Calculated properties

orthorhombic PtNiSi2 in Pmn21, +1% strain along [010], no Poisson relaxation by PBEsol => average nearest-neighbor distance 2.350 Å, shortest Pt nearest-neighbour distance 2.350 Å, maximum first-shell bond length around platinum 2.821 Å
orthorhombic WRu in Imma by PBE => atomic volume 15.0 Å³/atom
tetragonal Pb2FeTaO6 (lead iron tantalate) in P4/mmm by PET-OMat-S (machine-learned potential) => G_VRH 78.57 GPa, polycrystalline Young's modulus (Hill) 202.5 GPa, elastic modulus C11 309.5 GPa, elastic modulus C12 101.3 GPa, elastic modulus C13 97.28 GPa, elastic modulus C33 237.8 GPa
tetragonal RuCu2Al6 in I4/mmm, P = 3 GPa by r2SCAN => electronic density of states near the Fermi level (within about 0.2 eV) 0.392 states/eV per atom
spinel cadmium indate in Fd-3m, uniaxial strain ε = +0.5% along [110] by CHGNet 0.3.0 (machine-learned potential) => atomic volume 14.5 Å³/atom; vs expt.: unstrained CdIn2O4 (Fd-3m): volume 13.75 Å³/atom (diffraction)
spinel zinc thiochromite in Fd-3m by WC => maximum spin magnetic moment on a single atom 3.049 Bohr magnetons
monoclinic ZnSiO3 (zinc metasilicate) in C2/m by LDA => wavenumber of the lowest-lying optical phonon at the Brillouin zone centre (negative if imaginary) 47.76 cm^-1
NaAgGeS3 in P21 by r2SCAN => a 7.174 Å, unit cell dimension b 6.245 Å, unit-cell parameter c 7.223 Å, mass density 3.505 g/cm³, average nearest-neighbor distance 2.337 Å, cell angle beta (conventional cell) 118.7 deg
rhombohedral Sr2AlTaO6 (strontium aluminum tantalate) in R-3 by r2SCAN => calculated energy gap 4.18 eV
tetragonal SrFeO2 in P4/mmm, magnetic moments reversed on every other (100) plane by WC => total magnetic moment per atom 0.00 Bohr magnetons per atom
TaW2MoSe8 in Pmm2 by LDA (remark: doubtful: it includes the strain energy of another functional's geometry) => ΔEf -0.69 eV/atom
cubic LaCuO3 in Pm-3m, Pm-3m starting model by WC (remark: doubtful: it includes the strain energy of another functional's geometry) => ΔEf -2.07 eV/atom
orthorhombic IrRh in Pmmm, uniaxial strain ε = -1% along [001] by LAK => electronic density of states near the Fermi level (within about 0.2 eV) 1.065 states/eV per atom
rhombohedral NaLiTa2O6 in R3 by MACE-MPA-0 (machine-learned potential) => G_VRH 70.67 GPa, polycrystalline Young's modulus (Hill) 172.7 GPa, elastic modulus C11 200.6 GPa, elastic modulus C12 41.05 GPa, elastic modulus C13 60.78 GPa, elastic modulus C33 206.3 GPa
trigonal TaMoC2 in P-3m1, in the unit cell of TaNbC2 by LDA => electronic density of states near the Fermi level (within about 0.2 eV) 0.606 states/eV per atom, ⟨vF⟩ 3.460 10⁵ m/s
monoclinic TiIrSi2 in P21/m, +2% biaxial strain parallel to (001) by PBEsol => atomic volume 14.2 Å³/atom
orthorhombic Ca2Ru2N3F3 in Fmm2 by AM05 => electronic density of states near the Fermi level (within about 0.2 eV) 0.189 states/eV per atom
cubic CuMg in Pm-3m by r2SCAN => electronic density of states near the Fermi level (within about 0.2 eV) 0.283 states/eV per atom, ⟨vF⟩ 12.13 10⁵ m/s
PtSe2 (platinum diselenide), sheet, in the unit cell of HfSe2 by r2SCAN => CBM depth below vacuum 4.46 eV
cubic MgPb2TeO6, +1.5% biaxial strain parallel to (001) by PET-OMAD-S (machine-learned potential) => atomic volume 13.2 Å³/atom; vs expt.: unstrained MgPb2TeO6 (Fm-3m): volume 12.72 Å³/atom (diffraction)
trigonal iridium ditelluride, +3% biaxial strain parallel to (0001) by optB88-vdW => wavenumber of the lowest-lying optical phonon at the Brillouin zone centre (negative if imaginary) 101.1 cm^-1
monoclinic ScIn4GaN6 in C2/m, -0.8% biaxial strain parallel to (001) by PBEsol (remark: doubtful) => hole effective mass (harmonic mean over directions) 0.642 mₑ
monoclinic TaW2Mo in P2/m by PBEsol => atomic volume 16.0 Å³/atom
trigonal Cu3IBr2 in P-3m1 by MACE-MPA-0 (machine-learned potential) => ΔEf -0.13 eV/atom